Compound	Space group	Case	measured	Theory	Remark	Result
AgAlS₂	#38	-	AgAlS2 (P3m1): volume = 18.14 Å³/atom (diffraction)	PBEsol	-	V/N 20.9 A^3/atom
CsUZrTe₅	#51	sheared by +2.25% between the [001] and [010] axes	-	HISS	doubtful	magnetic moment per atom 0.30 Bohr magnetons per atom
Cs₂NbI₆	#225	-	-	PBEsol	doubtful: a missing or small moment may come from starting with too little spin, or none	electronic density of states near the Fermi level (within about 0.2 eV) 0.972 states/eV per atom
Ba2TlPCl2	P-6m2	+1.5% biaxial strain in the (0001) plane	-	HSE06@PBE	-	calculated lowest direct bandgap 1.189 eV